Calculated properties

Within r²SCAN, DyMn2Si2 (I4/mmm) (remark: 4f moments left out) is found to have a largest atomic moment of 2.36 μB, a magnetisation of 0.00 T, a size of the spin polarisation at Fermi level of 0.00 % and a lead of parallel spins over the best other order of -30 meV per magnetic atom. Measurements on DyMn2Si2 (I4/mmm) find a saturation moment per atom of 1.31 μB (ThCr2Si2 type, powder, 4.2 K, at 20 kOe, Faraday method). Within r²SCAN, Co3Se4 (C2/m) is found to have a shear modulus of 50 GPa and a Young's modulus of 125 GPa. Bi2NiHfO6 (P21/m) was studied in r2SCAN+U+rVV10, where its density equals 9.84 g/cm³ and its energy above competing phases equals 41 meV/atom. Within r²SCAN, Mg3Nb15Sn2 (P-4m2) is found to have a density of 7.66 g/cm³, an energy above competing phases of 156 meV/atom, a cohesive energy of 5.34 eV/atom and a states at Fermi level of 1.22 per eV per atom. Fe7O8 (P-1) was studied in a test of r2SCAN+U's magnetic order (no splitting calculated) (remark: not an altermagnet), where its mean altermagnetic splitting in HSE06 equals 0.000 eV. Within r²SCAN, AlB2-type HfB2 (P6/mmm) is found to have a volume of 10 Å³/atom. In the lab, it shows a volume of 9.90 Å³/atom (diffraction). La3Cr2N6 (I4/mmm) was studied in GGA-PBEsol, where its net moment equals 0.0 μB/atom. NaFeS2 (I-42d) was studied in UppASD on a fit to orders in HSE06, where its Néel temperature that the spin dynamics takes equals 1302 K and its frequency of the highest magnons at 300 K equals 35.4 THz. Within r²SCAN, Bi2O3 (P62) is found to have a net moment of 0.0 μB/atom. Within r2SCAN+U, TiNb2O5 (R-3) is found to have a volume of 12 Å³/atom. Within r2SCAN+rVV10, LaMg2MnGaP4 (P21/m) is found to have a volume of 20 Å³/atom. Fe3Co2Al3 (R3m) was studied in r²SCAN, where its energy of formation equals -0.3 eV/atom.